HSE06 predicts that monoclinic Mg2Sr3P4 in C2/m (+1% biaxial strain in the (100) plane) has a computed band gap of 0.52 eV.
AM05 predicts that cubic RhRuZrMg in F-43m has a density of states within about 0.4 eV of the Fermi level of 0.569 states/eV per atom.
PET-OMat-S (machine-learned potential) gives TaNb3AsP3 in Cm (at 15 GPa) a volume of 15.4 Å³/atom.
HISS gives monoclinic Ta2NiSe6 in C2/m (at 2 GPa) a computed band gap of 0.00 eV.
MS-PBEl predicts that monoclinic Ga2InNSb2 in Cm has a density of states within about 0.2 eV of the Fermi level of 0.149 states/eV per atom.
PBEsol predicts that monoclinic ScAgS2O8 in C2/m has an onset of strong absorption (10 per μm) of 4.893 eV, a reflectance at 589 nm of 8.087 %, a refractive index at 589 nm of 1.795, an extinction coefficient at 589 nm of 0.000, a refractive index at 193 nm of 1.920 and an extinction coefficient at 193 nm of 0.287.
SevenNet-l3i5 (machine-learned potential) gives tetragonal SnCu14Mn in P4/mmm a bulk modulus of 138 GPa.
PBEsol predicts that cubic Zn4NbMn in F-43m (on the lattice of TiNbZn4) has a density of states within about 0.2 eV of the Fermi level of 0.640 states/eV per atom, a spin polarisation near the Fermi level of 46.17 % and a largest spin moment on one atom of 2.719 μB.
HSE06 gives UNi2P2O10 in P-1 a volume of 12.5 Å³/atom.
HSE06 predicts that trigonal CuNb2CS2 in P3m1 has a computed band gap of 0.00 eV.
r²SCAN+rVV10 predicts that trigonal InGeTe3 in P-31m has a volume of 32.0 Å³/atom.
r2SCAN gives hexagonal InScS2 in P6_3/mmc (-1% biaxial strain in the (10-10) plane) an electron effective mass of 0.40 m_e.
HSE06 predicts that monoclinic Mg2TeO5 in C2/c has a computed smallest direct gap of 4.550 eV.
LDA predicts that hexagonal SnS in P6_3mc has a computed smallest direct gap of 0.637 eV. When SnS (orthorhombic puckered-layer (Pmcn), Pnma) is measured, the smallest direct gap is 1.28 eV (300 K, polarized reflection/transmission).
vdW-DF-cx predicts that In2Ge2O7 in P43212 (remark: doubtful: it includes the strain energy of another functional's geometry) has a formation energy of -1.67 eV/atom.
TM gives ZrTa4Mo in Amm2 a density of states within about 0.2 eV of the Fermi level of 1.337 states/eV per atom.